Simulation summary

ZnAg2SiS4 (space group Pc) by HISS -> calculated band gap 3.58 eV [experiment: optical gap 3.28 eV]
CsLuO2 (space group P63/mmc) by RS-DDH -> calculated band gap 4.60 eV
RhNaCs2I4Br2 (space group C2/m), lattice fixed to that of Rb2NaRhI4Br2 by DD-r2SCANH -> calculated band gap 3.10 eV
Pb2SSe (space group R-3m) by HSE06 -> calculated band gap 0.84 eV [experiment: PbS0.5Se0.5 (alloy, Fm-3m): band gap 0.33 eV (300 K)]
W2B (space group I4/mcm), uniaxial strain ε = +4.5% along [100] by HSE06 -> calculated band gap 0.00 eV [experiment: unstrained W2B (I4/mcm): band gap 0 eV (a metal, no gap)]
TlAsF4 (space group C2) by LDA -> calculated band gap 4.09 eV
Sn2AgBr5 (space group C2/c) by HSE06 -> calculated band gap 3.04 eV
WMoTa2N4 (space group Amm2) by PBEsol+DMFT -> calculated band gap 0.00 eV
RuSe2 (space group C2/m), +2.4% shear strain between [001] and [010] by HSE06+D3(BJ) (remark: doubtful: the gap is so narrow that the bands may be crossed or inverted) -> calculated band gap 0.06 eV [experiment: unstrained RuSe2 (Pa-3): optical gap 1.0 eV (300 K, direct)]
Sn5SSe3Te (space group R3m), lattice fixed to that of Pb5SSe3Te by HSE06 -> calculated band gap 0.32 eV
Ta2Ca2O7 (space group C2/m) by evGW0@r2SCAN -> calculated band gap 6.87 eV
YLaO4 (space group Cm), lattice fixed to that of LuYO4 by HSE06 -> calculated band gap 5.58 eV
LaSe2 (space group Immm) by HSE06 -> calculated band gap 1.88 eV [experiment: LaSe2 (P21/c): band gap 1.06 eV (film, optical transmission)]
AlCd2AgS4 (space group I-42m), lattice fixed to that of AgHg2AlS4 by r2SCAN+D4 -> calculated band gap 1.80 eV
CaSiTeO6 (space group P312) by optPBE-vdW -> calculated band gap 3.09 eV
Sc4CS2 (space group Cmmm) by HSE03 -> calculated band gap 0.00 eV
PbZrO3 (space group R-3c), on the lattice of BaZrO3 by GW (G0W0@HSE06) -> calculated band gap 3.77 eV
Al4GaBAs6 (space group Cm) by PBEsol -> calculated band gap 0.57 eV
NbTlO4 (space group P2/c) by HISS+SOC -> calculated band gap 4.27 eV
K4STe (space group R-3m), lattice fixed to that of Rb4STe by PBEsol0 -> calculated band gap 3.16 eV
Sn3Bi2P6 (space group R3m) by PBEsol -> calculated band gap 0.00 eV
FeS (space group P4/nmm), +2% uniaxial strain along [100], other dimensions held by HSE06+D3(BJ) -> calculated band gap 0.00 eV [experiment: unstrained FeS (phase not stated): band gap 0.1 eV]
NaBO2 (space group I-42d) by HSE12s -> calculated band gap 8.56 eV
GaIn3N2Sb2 (space group C2/m) by HSE06 -> calculated band gap 0.00 eV
MgZn2S3 (space group I-4m2), +0.75% shear strain between [001] and [110] by evGW0@r2SCAN -> calculated band gap 4.17 eV
BaB2GeO6 (space group R-3) by HSE06 -> calculated band gap 6.14 eV
weberite-type TaLa3O7 (space group Cmcm), uniaxial strain ε = +1% along [100] by GW (G0W0@r2SCAN) -> calculated band gap 5.39 eV [experiment: unstrained TaLa3O7 (orthorhombic weberite, Cmcm): band gap 4.6 eV]
AlCsO2 (space group I-42d), lattice fixed to that of RbAlO2 by PBEsol -> calculated band gap 5.08 eV
Al4In3P4As3 (space group R3m) by HSE12 -> calculated band gap 1.55 eV
AlGa2InSb4 (space group P-42m) by DD-r2SCANH -> calculated band gap 0.80 eV
RuIrGe2 (space group Pmc21) by HSE06 -> calculated band gap 0.00 eV
Zr3S4Se2 (space group Cm) by MN12-SX -> calculated band gap 1.65 eV